DFT results

Al3Ga2P3As2 (Cm) by DFT (PBEsol) -> lattice constant a 6.788 Å, lattice constant b 3.919 Å, lattice constant c 16.17 Å
Li2HfF6 (P-31m), neutral Li vacancy, 27-atom cell, from the pure elements by MS2 (remark: doubtful: it includes the strain energy of another functional's geometry) -> defect formation energy 7.64 eV
SSb4Se2Te3 (C2/m) by DFT (PBEsol) -> mean distance from Se to its 3 nearest neighbours 2.804 Å, mean distance from S to its 3 nearest neighbours 2.906 Å
CoAg2Cu (Cm) by DFT (PBEsol) -> lattice constant a 9.056 Å, lattice constant b 2.698 Å, lattice constant c 9.288 Å
Al2CuNi (P4/mmm) by DFT (PBEsol) -> elastic constant C33 188.8 GPa, elastic constant C44 117.6 GPa, Poisson's ratio (Hill average) 0.301, longitudinal speed of sound in a polycrystal 6.405 km/s, transverse speed of sound in a polycrystal 3.419 km/s, elastic Debye temperature 493.0 K
α-SnS (Pnma), Ga substituting for Sn, 12.5% Ga by HSEsol (remark: doubtful: the step to a band edge, which was taken from another method's bands, may not hold here) -> calculated gap between filled and empty levels 0.000 eV
HfS4Zr (C2/m), 2D sheet, 1L by hybrid DFT (HSE06) -> electron affinity 5.02 eV
In2Pt (Fm-3m), point defect Al_In, 1 out of 16 by PET-OMat-S (machine-learned potential) -> substitution energy -0.27 eV
Cu2NiPt(010) (C2/m), t_film = 7.9 Å by PET-OMat-S (machine-learned potential) -> surface energy 1.98 J/m2
calcite-type InBO3 (R-3c), Hg substituting for B, 1 in 8 by DFT (PBE) -> substitution energy 9.45 eV
AsGa3PSb(11-20) (P3m1), t_film = 4.1 Å by DFT (PBEsol) (remark: doubtful: it includes the strain energy of another functional's geometry) -> surface energy 0.52 J/m2
CuPt-ordered Ga2PAs (R3m) by HSE06@PBE -> calculated widest gap near the Fermi level 1.472 eV, calculated gap between filled and empty levels 1.472 eV; vs measured: Ga2PAs (alloy, F-43m): band gap 2.0 eV (300 K)